Cu2 Mo2 Nb3 (R3m), at 4.5 GPa by mBEEF (remark: doubtful: the average over energy may be far from the value at the Fermi level itself, and can even change the other way) -> density of electronic states g(E) within roughly 0.2 eV on either side of the Fermi level 1.028 states/eV per atom
D019 Fe₃Ge by WC -> density of electronic states g(E) within roughly 0.2 eV on either side of the Fermi level 0.639 states/eV per atom, spin polarization near the Fermi level -24.33 %, highest spin magnetic moment among all atomic sites 2.204 μB; vs experiment: ordered moment = 2 μB (hexagonal kagome, Mn3Sn type, for Fe)
As3 Ge2 Li1 (Imm2) by r2SCAN meta-GGA -> density of electronic states g(E) within roughly 0.2 eV on either side of the Fermi level 0.049 states/eV per atom
Au2 In3 Sb2 (Fmm2), at 4 GPa by N12 -> density of electronic states g(E) within roughly 0.2 eV on either side of the Fermi level 0.399 states/eV per atom